Ga₃InSe₃S (#156), As replacing Se (As_Se) (site 1 of 3), site fraction 1/12 by PBE+D3(BJ) => a 3.816 Å, c-axis length 15.57 Å, average distance from the dopant site to its 3 nearest neighbors 2.427 Å, per-atom volume change ΔV/V_0 -1.114 %
Fe₂GeS₂Se (#7), (010) surface plane, 11.2 Å thick film by DFT (PBEsol) (remark: doubtful) => average nearest-neighbor distance 2.197 Å, vertical distance between the film's topmost and bottommost nuclei 10.30 Å, shortest interatomic contact 2.099 Å
SnGe₃ (#186), neutral Ge vacancy (V_Ge) (next to 3 Ge and 1 Sn), 32-site supercell, μ_Ge at the Ge-rich limit by rSCAN (remark: doubtful: it includes the strain energy of another functional's geometry) => defect formation enthalpy ΔH_f 2.2 eV
rutile titania (#136), (001) surface plane, 7.4 Å thick film by DFT (PBE) => VBM depth below vacuum 5.7 eV [observed: ionisation energy = 7.36 eV (single crystal, (001) face, photoelectron spectroscopy)]
AlSc₅N₆ (#12), (100) surface plane, 19.9 Å thick film by HSE06+D3(BJ) => electron affinity χ 2.8 eV
TaNbW2Mo2 (Amm2) by DFT (PBEsol) => a 3.172 Å, b-axis lattice constant 4.517 Å, c-axis length 13.45 Å, ρ_calc 14.37 g/cm³, average nearest-neighbor distance 2.712 Å, shortest interatomic contact 2.689 Å
NbTiSi₂ (#65), (010) surface plane, 4.5 Å thick film by PET-OMAD-S (machine-learned potential) => E_surf 1.2 J m-2
Al₂NP (#166), neutral P on the Al site (P_Al), supercell size: 28 atoms, reference: pure elements by PET-OMAD-S (machine-learned potential) => defect formation enthalpy ΔH_f 0.6 eV
InAl₃AsSb₃ (#160), (11-20) surface plane, 8.7 Å thick film by PBEsol+D3(BJ) => VBM depth below vacuum 4.7 eV
BiGaRu₂ (#4), (001) surface plane, 15.2 Å thick film by DFT (PBEsol) => E_surf 1.0 J m-2
Al₈Mo₃ (#12), In replacing Al (In_Al) (site 1 of 4), site fraction 1/24 by r2SCAN meta-GGA => a 9.228 Å, b-axis lattice constant 3.640 Å, c-axis length 10.07 Å, average distance from the dopant site to its 12 nearest neighbors 2.825 Å, per-atom volume change ΔV/V_0 1.345 %
Al₃In₃Au₂Co₂ (#6) by LAK => DOS near E_F (about ±0.4 eV) 0.323 states/eV per atom
Pb₂SSe (#166), (11-20) surface plane, 8.5 Å thick film by HSE06 hybrid DFT => VBM depth below vacuum 5.0 eV
PbGeO3 (R3c), neutral Ge vacancy, 30-atom cell, from the pure elements by PET-OMat-S (machine-learned potential) => defect formation enthalpy ΔH_f 4.7 eV
InGa2AlSe6 (R3), neutral Ga vacancy (site 2 of 2), 30-atom cell, from the pure elements by DFT (PBEsol) => defect formation enthalpy ΔH_f 3.5 eV
Ta₅Sb₂As₂ (#12) by r²SCAN+rVV10 => DOS near E_F (about ±0.4 eV) 0.343 states/eV per atom
TiMo (Pm-3m), Zr substituting for Ti, 1 in 16 by r2SCAN meta-GGA => DOS near E_F (about ±0.4 eV) 1.465 states/eV per atom
MgSiP₂ (magnesium silicon phosphide) (#33), (010) surface plane, 8.1 Å thick film by DFT-LDA => VBM depth below vacuum 5.6 eV
MoSeTe (R3m), sheet, 1 layer by SevenNet-0+D3(BJ) (machine-learned potential) => E_form -0.4 eV atom⁻¹
GaAl₃O₆ (#8), H replacing O (H_O) (site 3 of 6), site fraction 1/24 by WC (remark: doubtful: it includes the strain energy of another functional's geometry) => substitutional energy 7.0 eV
Pt₂SSe₂Te (#8), (010) surface plane, 3.8 Å thick film by DFT (PBEsol) => electron affinity χ 4.2 eV
Pt₃GeSi (#63), Sb replacing Ge (Sb_Ge), site fraction 1/6 by r2SCAN meta-GGA => DOS near E_F (about ±0.4 eV) 0.306 states/eV per atom
2H-CdI2 (P-3m1), sheet, 2 layers by PBEsol+D3(BJ) => electron affinity χ 3.8 eV
Bi₃SbS₂Te₄ (#8) by PBE0@PBE => computed band-gap energy 1.2 eV
FeMn (#221), (110) surface plane, 5.8 Å thick film by MEAM (force field) => E_surf 1.9 J m-2
B2 iron rhodium (#221) by DFT (PBEsol) (remark: doubtful) => DOS near E_F (about ±0.4 eV) 0.983 states/eV per atom, spin polarisation in the vicinity of the Fermi level -60.60 %
PdSe (palladium(II) selenide) (#84), Bi replacing Pd (Bi_Pd) (site 2 of 3), site fraction 1/16 by DFT (PBEsol) (remark: doubtful: the average over energy may be far from the value at the Fermi level itself, and can even change the other way) => DOS near E_F (about ±0.4 eV) 0.267 states/eV per atom
Hg₄CdTe₅ (#119) by Stillinger-Weber (force field) => arithmetic mean of the Voigt and Reuss shear moduli 15.44 GPa, Young's modulus E in the Hill approximation 41.31 GPa, elastic tensor component C11 65.03 GPa, elastic tensor component C12 27.51 GPa, elastic tensor component C13 34.60 GPa, elastic tensor component C33 57.84 GPa [observed: Hg0.8Cd0.2Te (alloy, F-43m): Young's modulus = 48.1 GPa (single crystal, (111) face, Bridgman-grown)]
GeSi₂N₄ (#6) by DFT (PBE) => a 7.803 Å, b-axis lattice constant 2.985 Å, c-axis length 7.813 Å
Bi₃La (#221), (111) surface plane, 5.8 Å thick film by DFT (PBE) => work function 3.8 eV
Ga₃Hf₅ (#193), neutral Hf on the Ga site (Hf_Ga), 32 atoms/cell by LAK => DOS near E_F (about ±0.4 eV) 0.663 states/eV per atom
Ga₂In₂K (#139), Al replacing Ga (Al_Ga), x_Al = 10% by DFT (PBEsol) => DOS near E_F (about ±0.4 eV) 0.308 states/eV per atom